cubic intermetallic MgTiAgTl (F-43m, No. 216)
functional: PET-OMat-S (machine-learned potential)
V/N: 19.7 Å3/atom

cubic calcium zirconium titanium oxide (Ca2ZrTiO6) (Fm-3m, No. 225), in the unit cell of Sr2ZrTiO6
functional: DFT (PBE)
⟨dNN⟩: 2.161 Å
average distance from the Ca site to its 12 nearest neighbors: 2.868 Å

SnSiC2 (P-4m2), +1.6% biaxial strain in the (001) plane
functional: DFT (PBE)
V/N: 13.4 Å3/atom

monoclinic scandium indium nitride (Sc3InN4) (C2/m, No. 12), +1.5% uniaxial deformation along [001]
functional: DFT (PBE)
theoretical energy gap: 0.78 eV

tetragonal lead zirconium niobium oxide (Pb2ZrNbO6) (P4/mmm, No. 123)
functional: AM05
mean density of states in a window of roughly ±0.2 eV centred on EF: 0.355 states/eV per atom

WMoB (P3m1)
functional: DFT (PBEsol)
E_f: -0.18 eV atom⁻¹

InBN2 (P3m1)
functional: GW (G0W0@PBE)
theoretical direct gap Eg,dir: 1.597 eV

PbH2 (P42/mnm), at 16 GPa
functional: DFT (PBE)
mean density of states in a window of roughly ±0.2 eV centred on EF: 0.127 states/eV per atom

trigonal BeCd3S2Se2 (P3m1, No. 156)
functional: DFT (PBEsol)
hole effective mass (harmonic mean over directions): 0.332 mₑ

tetragonal intermetallic MoAl2 (P4/mmm, No. 123)
functional: DFT (PBE)
frequency of the lowest Γ-point optical mode (negative values denote imaginary frequencies): 153.9 cm-1

tetragonal strontium niobium zirconium oxide (Sr2NbZrO6) (P4/mmm, No. 123)
functional: PW91
mean density of states in a window of roughly ±0.2 eV centred on EF: 0.228 states/eV per atom

hexagonal close-packed Ru
functional: EAM (force field)
V/N: 13.6 Å3/atom
measured: volume 13.57 Å³/atom (diffraction)

trigonal Sb3B5N8 (P3m1, No. 156)
functional: DFT (LDA)
mean density of states in a window of roughly ±0.4 eV centred on EF: 0.078 states/eV per atom

tetragonal lutetium nickel fluoride (LuNiF6) (P4_2/mcm, No. 132)
functional: PBE+U
net magnetization: 0.38 Bohr magnetons per atom

monoclinic zinc zirconium titanium oxide (Zn2ZrTiO6) (C2/m, No. 12)
functional: DFT (r2SCAN)
electron effective mass m*: 1.28 mₑ

LuGa3O6 (R3)
functional: MACE-MPA-0+D3(BJ) (machine-learned potential)
single-crystal elastic constant C44: 68.37 GPa

tetragonal BaTaPO2 (P4/mmm, No. 123)
functional: DFT (PBEsol)
frequency of the lowest Γ-point optical mode (negative values denote imaginary frequencies): -162.0 cm-1

hexagonal zinc selenide (ZnSe) (P6_3/mmc, No. 194)
functional: DFT (LDA)
V/N: 17.8 Å3/atom
measured: ZnSe (F-43m): volume 22.55 Å³/atom (diffraction)

löllingite-type RuAs2
functional: MACE-MPA-0+D3(BJ) (machine-learned potential)
K0: 185 GPa

tetragonal intermetallic Fe6PtPd (P4/mmm, No. 123)
functional: EAM (force field)
frequency of the lowest Γ-point optical mode (negative values denote imaginary frequencies): 98.51 cm-1

rhombohedral lead iron tin oxide (PbFe2SnO6) (R3, No. 146), sheared by +2.25% between the [1-100] and [11-20] axes
functional: PET-OMat-S (machine-learned potential)
strain energy per atom: 1.200 meV per atom
τ: 1.385 GPa

monoclinic cobalt niobium oxide (Co2Nb2O7) (C2/c, No. 15)
functional: PBE+U
length of lattice vector a: 8.030 Å
b lattice parameter: 8.378 Å
c: 10.72 Å
β (conventional cell): 110.1 degrees

Ag3NbSe4 (P-43m)
functional: DFT (PBEsol)
V/N: 28.1 Å3/atom

tetragonal GaBP2 (P-4m2, No. 115), in the unit cell of AlBP2
functional: RPBE+D3
frequency of the lowest Γ-point optical mode (negative values denote imaginary frequencies): 167.8 cm-1